First-principles data

| compound | space group | system | method | remark | volume per atom [A^3/atom] | expt. |
|---|---|---|---|---|---|---|
| Al1 Na1 O6 Sn2 | R3 | - | SCAN | - | 11.1 | - |
| Zr4CN | Cmmm | +1% biaxial strain in the (010) plane | TM | - | 16.7 | - |
| C1 Ge3 Pb2 | Cm | at p = 2 GPa | MACE-MPA-0 (machine-learned potential) | - | 23.4 | - |
| ordered In0.8Ga0.2N | Imm2 | - | r2SCAN meta-GGA | - | 14.7 | - |
| Ga2 La1 Pd1 Zn1 | I-4m2 | - | HSE06 hybrid DFT | - | 19.8 | - |
| CrMn2Ni | Fm-3m | +3.6% biaxial strain in the (001) plane | optPBE-vdW | doubtful | 12.3 | - |
| ordered P2Se0.75S0.25 | Cm | - | rVV10 | - | 22.0 | - |
| C1 Lu8 Si5 | I-4 | - | PET-OMat-S (machine-learned potential) | - | 21.5 | - |
| Rb2CaMgAs2 | P-4m2 | - | PET-OMat-S (machine-learned potential) | - | 32.5 | - |
| Ni4Sn5Ge3 | P-43m | +2.4% uniaxial strain along [001] | DFT (PBEsol) | - | 18.3 | - |
| B3 Ca4 Li1 N6 | Im-3m | - | SOGGA11-X | - | 12.9 | volume 12.86 Å³/atom (diffraction) |
| Mo4 Ta1 | R-3m | - | r2SCAN meta-GGA | - | 16.0 | - |
| chalcopyrite CdSnAs2 | I-42d | - | r2SCAN+D3(BJ) | - | 27.9 | - |
| YScZr | P3m1 | - | rev-vdW-DF2 | - | 25.7 | - |
| O3 Sn1 Ti1 | P2_1/m | biaxially strained by +2.4% in the (010) plane | r2SCAN+rVV10 | - | 14.6 | - |
| MoV2S4Se2 | P-3m1 | - | rVV10 | - | 18.9 | - |
| ordered In0.5Al0.5N | R3m | biaxially strained by +1.5% in the (10-10) plane | DFT (PBEsol) | - | 13.1 | - |
| Al4PAs3 | P-4m2 | +3% biaxial strain in the (001) plane | PBEsol+D3(BJ) | - | 22.3 | - |
| ordered KLiSe0.5Te0.5 | P4mm | - | HSEsol+SOC | - | 26.3 | - |
| CdI2-type HfS2 | - | at p = 6 GPa | r2SCAN+D3(BJ) | - | 19.8 | - |
| Nb2 Sc1 Si1 | P4/mmm | - | r2SCAN meta-GGA | - | 17.4 | - |
| ordered In0.5Ga0.5BiO4 | P-1 | - | SG4 | - | 12.8 | - |
| B4 Co2 La1 Ru2 Y1 | C222 | - | r2SCAN meta-GGA | - | 13.9 | - |
| Mg2ZnN2 | I4/mmm | -1% uniaxial strain along [100] | vdW-DF-C09 | - | 11.9 | - |